η-AuSn4 (space group Ccce), [001] axis strained uniaxially by +1.6% | DFT (PBEsol) | volume per atom: 25.0 Å3/atom; vs lab value: unstrained AuSn4 (Aea2): volume 24.84 Å³/atom (diffraction)
Ag2ZnSnS4 (space group I-4) | PBEsol+D3(BJ) | volume per atom: 22.0 Å3/atom
CsRbLi2TiSe4 (space group P2) | PET-OMAD-S+D3(BJ) (machine-learned potential) | volume per atom: 26.3 Å3/atom
TiRh5 (space group Cmmm), at 15 GPa | optB88-vdW | volume per atom: 13.6 Å3/atom
SrTa2O6 (space group P4/mmm) | SevenNet-l3i5 (machine-learned potential) | volume per atom: 14.1 Å3/atom; vs lab value: SrTa2O6 (Pnma): volume 13.12 Å³/atom (diffraction)
BiAsO4 (space group I41/a) | HSE06 hybrid DFT | volume per atom: 12.6 Å3/atom; vs lab value: volume 12.58 Å³/atom (diffraction)
ZnRh2 (space group Fd-3m) | PET-OMat-S (machine-learned potential) | volume per atom: 15.5 Å3/atom
Nb3Mo5 (space group Amm2) | r2SCAN meta-GGA | volume per atom: 16.4 Å3/atom
TaWCSe2 (space group P3m1) | r²SCAN+rVV10 | volume per atom: 16.9 Å3/atom
B2NP (space group I-42d) | DFT (PBEsol) | volume per atom: 8.5 Å3/atom
ordered Cs0.5Rb0.5HCl2 (space group I422) | PBEsol+D3(BJ) | volume per atom: 25.2 Å3/atom
VPd5 (space group Cmmm) | r2SCAN meta-GGA | volume per atom: 14.7 Å3/atom
WCo3Al2 (space group P4/mmm), +0.75% biaxial strain in the (001) plane | AM05 | volume per atom: 11.7 Å3/atom
YNbO4 (space group C2/m) | r2SCAN meta-GGA | volume per atom: 15.3 Å3/atom; vs lab value: YNbO4 (C2/c): volume 12.22 Å³/atom (diffraction)
CuBC4N4 (space group P-43m) | TPSS | volume per atom: 16.1 Å3/atom
BaScSn (space group P4/nmm) | revTPSS | volume per atom: 33.6 Å3/atom
KTlCu4Nb2S8 (space group Pm) | MACE-MPA-0 (machine-learned potential) | volume per atom: 24.6 Å3/atom
Ni3Al2Si (space group P4/mmm) | BEEF-vdW | volume per atom: 11.8 Å3/atom
Cs2NaInBr2Cl4 (space group I4/mmm) | DFT (PBEsol) | volume per atom: 30.7 Å3/atom
RhSn2 (space group I4/mcm), +1% biaxial strain in the (001) plane | HSE06 hybrid DFT | volume per atom: 19.7 Å3/atom; vs lab value: unstrained RhSn2 (I4/mcm): volume 19.37 Å³/atom (diffraction)
VIr2Zn (space group P4/mmm) | SCAN+rVV10 | volume per atom: 13.3 Å3/atom
ordered Ga0.25Al0.75N (space group P-43m) | DFT (PBEsol) | volume per atom: 10.7 Å3/atom
ScCo2Sn (space group Fm-3m), under 20 GPa | optB86b-vdW | volume per atom: 13.1 Å3/atom; vs lab value: ScCo2Sn (Fm-3m) at ambient pressure: volume 14.81 Å³/atom (diffraction)
cubic Ba2BiTaO6 | r²SCAN+rVV10 | volume per atom: 15.8 Å3/atom